DFT results

| Crystal | Symmetry | Case | Method | Remark | Result | measured |
|---|---|---|---|---|---|---|
| BiMn₆Sn | P-6m2 | -2% biaxial strain in the (11-20) plane | DFT (PBE) | - | density of electronic states g(E) within roughly 0.2 eV on either side of the Fermi level 0.805 states/eV per atom; spin polarization near the Fermi level 7.53 %; maximum local spin moment 1.746 Bohr magnetons; elastic strain energy 9.178 meV atom⁻¹; half-trace of the in-plane stress tensor (compression negative) -5.464 GPa | - |
| BaLi₂Se₂ | I4/mmm | - | DFT (r2SCAN) | - | theoretical lowest direct band-gap energy E_dir 2.096 eV | - |
| HfO₄Zr | P-4m2 | -1.6% biaxial strain in the (110) plane | DFT (PBEsol) | - | elastic strain energy 8.571 meV atom⁻¹; half-trace of the in-plane stress tensor (compression negative) -7.743 GPa | - |
| TiO2 | P42/nmc | on the lattice of HfO2 | DFT (r2SCAN) | - | wavenumber of the lowest-lying optical phonon at the Brillouin zone centre (negative if imaginary) -139.0 cm-1; orientationally averaged electronic relative permittivity ε_r,∞ 7.734; polarization-averaged long-wavelength refractive index 2.781 | unstrained TiO2 (phase not stated): refractive index = 2.7 (at 632 nm, 298 K); unstrained TiO2 (rutile, P42/mnm): electronic permittivity = 7.33 (low temperature) |
| H₆LaNd | R-3m | -3% uniaxial strain along [11-20] | DFT (PBE) | - | volume 10.1 Å^3/atom | - |
| SbSe₄V | - | 2D sheet, +1.6% uniaxial strain in its plane, at right angles to a shortest lattice vector, other dimensions held | HSEsol | - | magnetic moment 0.26 μ_B/atom | - |
| tetragonal O₃RuSr | I4/mcm | - | DFT (PBEsol) | - | density of electronic states g(E) within roughly 0.2 eV on either side of the Fermi level 0.535 states/eV per atom; spin polarization near the Fermi level -20.09 %; maximum local spin moment 0.862 Bohr magnetons | O3RuSr (Pnma): ordered moment = 1.4 μB (for Ru, neutron powder diffraction) |
| L12 PdCu3 | Pm-3m | -4.5% biaxial strain in the (001) plane | PET-MAD-S 1.6 (machine-learned potential) | - | elastic strain energy 33.58 meV atom⁻¹; half-trace of the in-plane stress tensor (compression negative) -11.11 GPa | - |
| In₂LaLuO₆ | R32 | - | DFT (PBEsol) | - | average electron effective mass 0.39 m_0 | - |
| ScOs2 | P63/mmc | +1.5% uniaxial strain along [1-100], other dimensions held | DFT (r2SCAN) | - | mean NN distance 2.696 Å; shortest Os nearest-neighbour distance 2.486 Å; longest Os–neighbour distance in the first coordination sphere 3.092 Å | - |
| Ga₂LaPd | Cmmm | -2% uniaxial strain along [001] | DFT (PBE) | - | volume 21.5 Å^3/atom | - |
| LiMn₄O₈ | R-3m | +2% uniaxial strain along [0001] | DFT-LDA | - | magnetic moment 0.85 μ_B/atom | - |
| AgInSe₂ | P4/mmm | - | DFT (PBE) | - | enthalpy of formation -0.28 eV per atom | AgInSe2 (I-42d): formation enthalpy = -241.8 kJ/mol |
| HfN₆TaV₄ | P3m1 | - | DFT (r2SCAN) | - | theoretical E_gap 0.00 eV | - |
| Mo₂SSe₂Te | P3m1 | -0.75% biaxial strain in the (0001) plane | rSCAN | - | average electron effective mass 0.54 m_0 | - |
| O₆Pb₂SnZr | Pmm2 | +1.5% uniaxial strain along [100] | DFT (PBE) | - | elastic strain energy 1.726 meV atom⁻¹; axial stress under uniaxial loading (tensile positive) 2.661 GPa | - |
| NaCl-type AgI | - | - | DFT (r2SCAN) | - | Voigt–Reuss–Hill shear modulus 11.93 GPa; Hill Young's modulus E_H 32.49 GPa; elastic stiffness coefficient c11 57.74 GPa; elastic stiffness coefficient c12 29.96 GPa; elastic stiffness coefficient c44 10.77 GPa | AgI (β, P63mc): shear modulus = 4.4 GPa, Young's modulus = 12 GPa |
| Cu₂Se | Pn-3m | at 1.5 GPa | DFT (r2SCAN) | doubtful | harmonic average of the effective mass of holes over crystal directions 0.717 m_0 | Cu2Se (α, Fm-3m) at ambient pressure: hole mass = 0.5 m_e |
| Ir11Ni | P-6m2 | -1.2% uniaxial strain along [1-100] | DFT (PBE) | - | volume 14.2 Å^3/atom | - |
| As₂GeMg | Pna2₁ | - | mBJ | - | harmonic average of the effective mass of holes over crystal directions 0.318 m_0 | - |
| fluorite-type H₂Lu | Fm-3m | - | WC | - | theoretical E_gap 0.00 eV | band gap = 0 eV (a metal, no gap) |
| Pb₅STe₄ | C2/m | - | DFT-LDA | - | harmonic average of the effective mass of holes over crystal directions 0.104 m_0 | - |
| GeMg₄O₈Si | P3m1 | -1.6% uniaxial strain along [0001] | PET-MAD-S 1.6 (machine-learned potential) | - | elastic strain energy 2.643 meV atom⁻¹; axial stress under uniaxial loading (tensile positive) -4.928 GPa | - |
| NbO₆Sn₂Ti | I4mm | - | DFT (PBE) | - | density of electronic states g(E) within roughly 0.2 eV on either side of the Fermi level 0.230 states/eV per atom | - |